Within r2SCAN, ZnIn3AsSe4 in P1 (P1 order with 44% unlike pairs) is found to have a volume of 28.0 Å³ per atom. Within PET-MAD-S 1.6+D3(BJ) (machine-learned potential), 2H-SnS2 in P-3m1 is found to have a volume of 22.9 Å³ per atom. Within rigid-ion Morse (force field), ordered Ba1.5Sr0.5MgSi2O7 in Cm (uniaxial [010] strain of +1%) is found to have a volume of 15.5 Å³ per atom. chalcopyrite zinc germanium diphosphide in I-42d (biaxially strained by -0.5% in the (110) plane) was studied in PBEsol, where its volume equals 19.6 Å³ per atom. Experimentally, unstrained ZnGeP2 (I-42d) has a volume of 20.05 Å³/atom (diffraction). Within LDA, In2NbVO8 in P2 is found to have a volume of 11.2 Å³ per atom. magnesium titanium trioxide in P4mm was studied in PBEsol, where its volume equals 12.2 Å³ per atom. Measurements on MgTiO3 (R-3) find a volume of 10.25 Å³/atom (diffraction). Within r2SCAN, rock-salt gallium monophosphide is found to have a volume of 16.7 Å³ per atom. In experiments on GaP (F-43m), the volume is 20.24 Å³/atom (diffraction). Cu2HgSnSSe3 in Cm was studied in vdW-DF2, where its volume equals 27.3 Å³ per atom. Within PBEsol, Fe4Pt4Ni intermetallic in I4/mmm (at 8 GPa) is found to have a volume of 12.7 Å³ per atom. calcium gold arsenide (CaAuAs) in P-62m was studied in PBEsol+D3(BJ), where its volume equals 19.5 Å³ per atom. ordered BaCuP0.5As0.5 in P-6m2 was studied in rSCAN, where its volume equals 24.4 Å³ per atom. Within MACE-MPA-0 (machine-learned potential), FeCo2Ir2ZnGa2 in P-4m2 is found to have a volume of 13.2 Å³ per atom. Within PET-OMat-S (machine-learned potential), aluminium monosulfide in Pnnm is found to have a volume of 23.7 Å³ per atom. palladium tin fluoride (PdSnF6) in R-3m was studied in vdW-DF3-opt2, where its volume equals 13.2 Å³ per atom. Na2HgSnS2Te2 in Fmm2 (uniaxial [001] strain of +1%) was studied in HSE06, where its volume equals 32.6 Å³ per atom. Within PET-OMAD-S (machine-learned potential), titanium molybdenum germanide (TiMoGe) in Pnma (at 2.5 GPa) is found to have a volume of 15.2 Å³ per atom. Within r2SCAN, rhombohedral bismuth iron oxide in R3c (biaxially strained by -1% in the (11-20) plane) is found to have a volume of 12.3 Å³ per atom. Experiment gives unstrained BiFeO3 (R3c) a volume of 12.36 Å³/atom (296 K, diffraction). Within PBEsol, niobium cobalt tin antimonide (Nb8Co4SnSb3) in Cm (biaxially strained by -2.4% in the (100) plane) is found to have a volume of 16.9 Å³ per atom. As4Te3 in R-3m (biaxially strained by -1.6% in the (0001) plane) was studied in PET-OMAD-S (machine-learned potential) (remark: doubtful: it relaxed to a cell whose proportions differ from the given one's by over 8%), where its volume equals 24.6 Å³ per atom. titanium platinum selenide (Ti2PtSe6) in C2/m (at 6 GPa) was studied in rVV10, where its volume equals 20.6 Å³ per atom. Cr3HfCN3 in P4/mmm was studied in PBEsol, where its volume equals 9.6 Å³ per atom. Within Stillinger-Weber (force field), Hg7Se6Te in R3m is found to have a volume of 28.9 Å³ per atom. Within GFN1-xTB (tight binding), SbB4P5 in R3m is found to have a volume of 13.5 Å³ per atom. Within PET-OMat-S (machine-learned potential), ordered Sn2PbSe1.5Te1.5 in P2/m (at 2 GPa) is found to have a volume of 29.7 Å³ per atom.